- ThCr2B6 in Immm: PET-MAD-S 1.6 (machine-learned potential) shear modulus (Hill average) 165.6 GPa, Young's modulus (Hill average) 393.1 GPa, Poisson's ratio (Hill average) 0.187
- MoWTe<sub>4</sub> in Pmn2<sub>1</sub>, freestanding sheet, 2 layers thick: PBE+D3(BJ) cleavage energy 0.60 J/m²
- Al<sub>6</sub>Cu in C2/m: PBE lattice constant a 8.947 Å, lattice constant b 4.000 Å, lattice constant c 6.211 Å, density 3.397 g/cm³, mean distance to the nearest neighbour 2.757 Å, β of the conventional cell 97.44 °
- B2CTe, sheet: PBEsol density of states within about 0.4 eV of the Fermi level 0.247 states/eV per atom
- wolframite-type manganese molybdate(001) surface, 7.5 Å thick: PBE (remark: not the ground state) calculated band gap 0.45 eV
- PbCdLi<sub>2</sub> in Fm-3m, substitutional mercury impurity at the cadmium site, 1 out of 8: r²SCAN lattice constant a 6.789 Å, mean distance from the doped site to its 8 nearest neighbours 2.897 Å, change in volume per atom -0.257 %
- spinel cadmium thioaluminate, substitutional arsenic impurity at the sulfur site, As doping level: 12.5%: r²SCAN calculated widest gap near the Fermi level 1.351 eV, calculated gap between filled and empty levels 0.000 eV [expt.: undoped CdAl2S4 (I-4): band gap 3.82 eV (single crystal, 295 K, transmittance and reflectance)]
- Ge3Si5 in Cmm2, neutral Ge vacancy (next to 1 Ge and 3 Si), 32-atom cell, Ge-rich: optB86b-vdW (remark: doubtful: it includes the strain energy of another functional's geometry) defect formation energy 2.77 eV
- MoPO5 in P4/n, no. 85, substitutional germanium impurity at the phosphorus site, on 1 of 4 sublattice sites: r²SCAN (remark: doubtful: it includes the strain energy of another functional's geometry) substitution energy 2.93 eV
- rock-salt hafnium nitride(001) surface, 6.8 Å thick: PBE work function 2.31 eV [expt.: HfN (Fm-3m): work function 3.7 eV]
- GaAlP<sub>2</sub> in Cm: PBEsol volume 20.3 Å³ per atom
- corundum-type gallium oxide, neutral hydrogen interstitial, supercell of 40 atoms, under gallium-rich conditions: PBE defect formation energy 1.96 eV
- Si<sub>4</sub>GeC<sub>3</sub> in P-43m, substitutional nitrogen impurity at the germanium site, 1 out of 4: PET-OMat-S (machine-learned potential) substitution energy -4.07 eV
- VTiSi<sub>2</sub> in Pmmm: r²SCAN lattice constant a 3.443 Å, lattice constant b 3.758 Å, lattice constant c 4.192 Å
- zinc silicon nitride(11-20) surface in R3m, 7.7 Å thick: PBEsol mean distance to the nearest neighbour 1.764 Å, distance between the film's outermost nuclei 6.837 Å, shortest distance between two atoms 1.643 Å
- tantalum diselenide in P6<sub>3</sub>/mmc, substitutional sulfur impurity at the selenium site, 1 out of 16: PBE+D3(BJ) (remark: doubtful) density of states within about 0.4 eV of the Fermi level 0.636 states/eV per atom
- InGaSeTe in R3m: PBE+D3(BJ) volume 29.5 Å³ per atom
- Ga2AlSb3 in P3m1, (11-20) surface, 8.6 Å film: HSE06@PBE calculated band gap 1.13 eV
- CaFCl in P4/nmm, neutral interstitial chlorine, (001) biaxial strain ε = +0.75%, 24-atom cell, relative to the pure elements: MACE-MPA-0 (machine-learned potential) defect formation energy 2.71 eV
- C15 Co<sub>2</sub>Ti, substitutional palladium impurity at the cobalt site, 1 out of 16: PBEsol density of states within about 0.4 eV of the Fermi level 1.399 states/eV per atom
- IGZO in R3m, neutral zinc-site vacancy, 28 atoms per supercell, pure elements as reference: PBE+D3 (remark: doubtful: it includes the strain energy of another functional's geometry) defect formation energy 6.09 eV
- In<sub>2</sub>AsSb(11-20) surface in P3m1, 4.5 Å thick: PBE electron affinity 3.55 eV
- Sn<sub>3</sub>SiGe<sub>4</sub> in P3m1, substitutional aluminum impurity at the silicon site, 1 out of 4: r2SCAN+rVV10 density of states within about 0.4 eV of the Fermi level 0.115 states/eV per atom
- Cd2SSe in R-3m, neutral Se-on-S antisite, 28-atom cell: PBE+D3 density of states within about 0.4 eV of the Fermi level 0.119 states/eV per atom
- GaInSSe in P3m1: HSE06@PBE calculated smallest direct gap 1.360 eV
- InS in P63/mmc, sheet, 2 layers: r2SCAN+rVV10 hole mass (harmonic mean over directions) 4.593 m_e
- ScSbSeTe<sub>2</sub> in R3m, freestanding sheet, 3 layers thick: PBE+D3(BJ) cleavage energy 0.67 J/m²
- MoTi<sub>3</sub>N<sub>2</sub>(010) surface in Imm2, 8.3 Å thick: optB88-vdW calculated band gap 0.00 eV
- CdHgZn2Se4 in Pm: MACE-MPA-0 (machine-learned potential) volume 27.0 Å³ per atom
- Sb2Te3 in R-3m, sheet, 2 layers: LDA electron affinity 4.55 eV
- CdPt3 in Pm-3m, (111) surface, 9.2 Å film: SevenNet-l3i5 (machine-learned potential) surface energy 1.28 J/m²
- SnAlY<sub>2</sub>Ge<sub>2</sub>, (100)-cut slab, film thickness ~10 Å, plane indexed on the ordered lattice, La replacing the outermost Y atoms: PBEsol (remark: doubtful) density of states within about 0.2 eV of the Fermi level 0.513 states/eV per atom